HISS gives YRh2NiB (P4/mmm) a lowest optical phonon at the zone centre (negative if imaginary) of 122.2 cm⁻¹.
DFT-HSE06 gives La6O2Pb3 (I4/mmm, no. 139) a computed band gap of 0.00 eV.
DFT-PBEsol predicts that F5K2MoO (I4mm, no. 107) has a formation energy of -2.64 eV/atom.
DFT-PBEsol predicts that CaPdGe (P63/mmc) has a resistivity times mean free path, ρλ (along c) of 11.54 10⁻¹⁶ Ω m².
r2SCANh gives B5P2AsSb2 (R3m) a computed band gap of 0.99 eV.
TM gives FeIr3 (P4/mmm, no. 123) (+3.6% biaxial strain in the (110) plane) a net magnetic moment of 0.00 μB/atom.
rSCAN predicts that GeHf2O8Sn (Cmmm, no. 65) has a volume of 11.5 Å³/atom.
DD-r2SCANH gives ullmannite-type IrSbSe (P213) a computed band gap of 1.75 eV.
DFT-HSE06 predicts that Ba4N2HBr (R-3m) has a computed smallest direct gap of 2.055 eV.
PET-OMAD-S (machine-learned potential) predicts that C3Ta3Ti2W (P3m1, no. 156) (remark: without LO-TO splitting) has a highest zone-center phonon frequency of 663 cm-1.
HISS predicts that τ-manganese aluminum (P4/mmm, no. 123) (-0.5% uniaxial strain along [100]) (remark: doubtful; without LO-TO splitting) has a highest zone-center phonon frequency of 271 cm-1.
B3LYP gives Zn2SnGeN4 (I-4) an elastic constant C33 of 229.4 GPa, an elastic constant C44 of 124.7 GPa, a Poisson's ratio (Hill average) of 0.262, a longitudinal speed of sound in a polycrystal of 6.627 km/s, a transverse speed of sound in a polycrystal of 3.762 km/s and an elastic Debye temperature of 532.8 K.
DFT-HSE06 gives C4CaY (Cmmm, no. 65) (+3% uniaxial strain along [001]) a lowest optical phonon at the zone centre (negative if imaginary) of 96.90 cm⁻¹.
DFT-r2SCAN gives NbPd8Ta3 (C2/m, no. 12) a density of states within about 0.4 eV of the Fermi level of 0.573 states/eV per atom.
Experimentally, CuPd (Pm-3m) at ambient pressure has a band gap of 0 eV (metallic, no gap). DFT-HSE06 gives CsCl-type CuPd (at 8 GPa) a computed band gap of 0.00 eV.
BLYP+D3(BJ) predicts that Zn5S4Te (I-4) has a hole mass (harmonic mean over directions) of 0.370 m_e.